Simulation summary

In3AlP4 (space group Cm) by PET-MAD-S 1.6 (machine-learned potential) → average volume per atom 24.3 Å³ per atom
Si₂CGe(11-20) surface (space group R3m), d_slab = 10.0 Å by LDA → E_vac − EF 4.56 eV
anatase TiO₂(100) surface, d_slab = 3.8 Å by PBE → valence band maximum below the vacuum level 7.40 eV; vs lab value: TiO2 (anatase, I41/amd): ionisation energy 7.3 eV (valence band maximum relative to vacuum)
rhombohedral Sb₂Se₃ (space group R-3m), two-dimensional crystal, layer number N = 1 by r2SCAN+D3(BJ) → valence band maximum below the vacuum level 5.57 eV; vs lab value: Sb2Se3 (orthorhombic, Pbnm setting, Pnma): ionisation energy 5.13 eV ((100) face, XPS valence band edge and secondary electron cut-off)
Bi₃SbSTe₅ (space group P1), neutral Te vacancy defect (site 5 of 5), 30-atom supercell, referenced to the pure elements by r2SCAN+rVV10 (remark: doubtful: it includes the strain energy of another functional's geometry) → energy of formation 1.44 eV
half-Heusler TaFeSb(110) surface (space group F-43m), d_slab = 6.3 Å by SCAN (remark: doubtful) → computed electronic band gap 0.00 eV; vs lab value: bulk TaFeSb (F-43m): band gap 0.53 eV (room-temperature FTIR reflectance)
MoGeSi(100) surface (space group I4mm), d_slab = 6.6 Å by PBE → E_surf 2.24 J m⁻²
diaspore-type ScHO₂ by PBE → ΔHf -2.62 eV atom⁻¹; vs lab value: ScHO2 (orthorhombic): formation enthalpy -1093.3 kJ/mol (298 K)
HfZrO₄(010) surface (space group Cmmm), d_slab = 6.9 Å by PBE → CBM depth below vacuum 3.76 eV
Mg3Zn2HgO6 (space group C2), (100) surface, 9.8 Å film by PET-OMAD-S+D3(BJ) (machine-learned potential) → E_surf 1.45 J m⁻²
HfSnS₂Se₂ (space group P2/m), two-dimensional crystal, 2-layer stack by PBE → E_vac − EF 6.02 eV
HfTiTaNbB₈ (space group Pmmm) by PBE → computed electronic band gap 0.00 eV
Si₃C (space group P-1), substitutional As on the C site, 1 out of 8 by PBE → density of electronic states g(E) within roughly 0.4 eV on either side of the Fermi level 0.163 states/eV per atom
AlN(10-10) surface, d_slab = 10.8 Å by HSE06@PBE → computed electronic band gap 3.90 eV; vs lab value: bulk AlN (2H, P63mc): band gap 6.2 eV (300 K)
ScGaN₂ (space group P3m1) by PET-OMat-S (machine-learned potential) → average volume per atom 13.2 Å³ per atom
Cd₃Hg₂S₃Se₂(11-20) surface (space group R3m), d_slab = 8.6 Å by r2SCAN → valence band maximum below the vacuum level 5.90 eV